{"compound": "tetragonal BaV2Se4", "space_group": "I422, No. 97", "method": "r²SCAN", "calculated band-gap energy [eV]": 0.0}
{"compound": "rhombohedral Cu2Co3O4", "space_group": "R-3m, No. 166", "method": "r2SCAN+U", "D_calc [g/cm³]": 6.13, "signed distance to the hull of all other phases (positive above) [meV per atom]": 157, "DOS at EF [per eV per atom]": 0.20}
{"compound": "Na4Fe2Mo3O14", "space_group": "R3m", "method": "r2SCAN+U", "calculated minimum direct band gap [eV]": 2.32}
{"compound": "MgB2C2", "space_group": "Cmce", "method": "diffusion Monte Carlo on cohesion (with LDA's fixed nodes, against r2SCAN+rVV10)", "change in cohesive energy on going from DFT to diffusion QMC [eV per atom]": -0.23}
{"compound": "KTlBr4", "space_group": "Pnna", "method": "r2SCAN+rVV10", "net magnetic moment μ [Bohr magnetons per atom]": 0.0}
{"compound": "monoclinic molybdenum pentoxide", "space_group": "C2/m, No. 12", "method": "r2SCAN+U", "site magnetic moment (max.) [Bohr magnetons]": 1.51, "spontaneous magnetization [T]": 0.00, "energy by which FM order is favored over the best competing order [meV per magnetic atom]": -22}
{"compound": "Ti7Ni4SiB12", "space_group": "Pmmm", "system": "(001) surface, another cut, no spin", "method": "r²SCAN", "surface energy σ [J m-2]": 2.5}
{"compound": "hexagonal CoRu3", "space_group": "P6_3/mmc, No. 194", "method": "r²SCAN", "net magnetic moment μ [Bohr magnetons per atom]": 0.0}
{"compound": "monoclinic InGaS3", "space_group": "Cc, No. 9", "method": "r²SCAN", "net magnetic moment μ [Bohr magnetons per atom]": 0.0}
{"compound": "tetragonal iron(III) fluoride", "space_group": "I4_1/amd, No. 141", "lab value": "FeF3 (R-3c): saturation magnetisation = 0.004 T (300 K, weak ferromagnetic moment); FeF3 (pyrochlore, Fd-3m): ordered moment = 3.32 μB (for Fe, neutron diffraction)", "method": "r2SCAN+U", "site magnetic moment (max.) [Bohr magnetons]": 4.07, "spontaneous magnetization [T]": 0.00, "energy by which FM order is favored over the best competing order [meV per magnetic atom]": -143}
{"compound": "monoclinic ordered GeSe0.8S0.2", "space_group": "C2/m, No. 12", "method": "HSE06+D3", "average volume per atom [Å³/atom]": 22}
{"compound": "rhombohedral Fe9Si3O16", "space_group": "R3m, No. 160", "method": "r²SCAN", "D_calc [g/cm³]": 5.03, "signed distance to the hull of all other phases (positive above) [meV per atom]": 62, "energy of cohesion [eV per atom]": 5.56}
{"compound": "orthorhombic SrFe5P3", "space_group": "Cmcm, No. 63", "method": "r²SCAN", "G [GPa]": 58, "Young's modulus [GPa]": 145}
{"compound": "trigonal Au2Ir2Te5", "space_group": "P-3m1, No. 164", "system": "no spin", "method": "r2SCAN+rVV10", "average volume per atom [Å³/atom]": 23}
{"compound": "hexagonal Co2NiCu3As3", "space_group": "P6_3/mmc, No. 194", "method": "r2SCAN+rVV10", "E_form [eV per atom]": 0.1}
{"compound": "monoclinic yttrium monocarbide", "space_group": "C2/m, No. 12", "method": "r2SCAN+rVV10", "D_calc [g/cm³]": 5.03, "signed distance to the hull of all other phases (positive above) [meV per atom]": 31, "energy of cohesion [eV per atom]": 6.47, "DOS at EF [per eV per atom]": 0.29}
{"compound": "monoclinic ordered MnGa0.5Al0.5As2O8", "space_group": "C2, No. 5", "method": "r2SCANh", "E_form [eV per atom]": -1.7}
{"compound": "monoclinic Fe3ScO6", "space_group": "C2/c, No. 15", "method": "HSE06", "site magnetic moment (max.) [Bohr magnetons]": 3.98, "spontaneous magnetization [T]": 0.00, "energy by which FM order is favored over the best competing order [meV per magnetic atom]": -215}
{"compound": "orthorhombic CoNiPd4Si3", "space_group": "Amm2, No. 38", "method": "PBEsol", "D_calc [g/cm³]": 8.93, "signed distance to the hull of all other phases (positive above) [meV per atom]": 103, "DOS at EF [per eV per atom]": 0.54}
{"compound": "Ba2MnF7", "space_group": "C2/c", "method": "r2SCAN+U", "remark": "the magnetic order is undecided", "site magnetic moment (max.) [Bohr magnetons]": 3.26, "spontaneous magnetization [T]": 0.30, "energy by which FM order is favored over the best competing order [meV per magnetic atom]": 0.0}
{"compound": "weberite-type cadmium pyroantimonate", "method": "r²SCAN", "average volume per atom [Å³/atom]": 12}
{"compound": "zincblende magnesium sulfide", "lab value": "MgS (Fm-3m): density = 2.66 g/cm³ (calculated from X-ray cell), cohesive energy = 4.04 eV per atom (with the zero-point energy taken out)", "method": "r2SCAN+rVV10", "D_calc [g/cm³]": 2.08, "energy of cohesion [eV per atom]": 4.09}
{"compound": "orthorhombic Y2TiO5", "space_group": "Pnma", "method": "r2SCAN+rVV10", "E_form [eV per atom]": -3.8}
{"compound": "hexagonal ScCoBi7", "space_group": "P6_3/mmc, No. 194", "method": "r2SCAN+rVV10", "calculated band-gap energy [eV]": 0.0}
{"compound": "rhombohedral TiV3C4", "space_group": "R-3m, No. 166", "method": "r²SCAN", "E_form [eV per atom]": -0.6}
{"compound": "trigonal MnRu2O6", "space_group": "P-31m, No. 162", "method": "r2SCAN+U", "average volume per atom [Å³/atom]": 11}
{"compound": "orthorhombic LaAl", "space_group": "Cmcm, No. 63", "method": "r²SCAN", "D_calc [g/cm³]": 4.60, "energy of cohesion [eV per atom]": 4.17, "DOS at EF [per eV per atom]": 0.77}
{"compound": "MoN", "space_group": "Pm-3m", "lab value": "MoN (P63mc): bulk modulus = 360 GPa (polycrystal, ultrasonic velocities)", "method": "r²SCAN", "K0 [GPa]": 334}
{"compound": "Sr2YCrO5", "space_group": "P-421m", "method": "r2SCAN+U", "average volume per atom [Å³/atom]": 14}
{"compound": "triclinic Cu2TiO3(SeO3)", "space_group": "P-1, No. 2", "method": "r2SCAN+rVV10", "E_form [eV per atom]": -1.5}
{"compound": "tetragonal Ni4Pd", "space_group": "I4/mmm, No. 139", "method": "r2SCAN+rVV10", "K0 [GPa]": 217}
{"compound": "CuFeRh2O5", "space_group": "P-6m2", "method": "r2SCAN+U+rVV10", "average volume per atom [Å³/atom]": 11}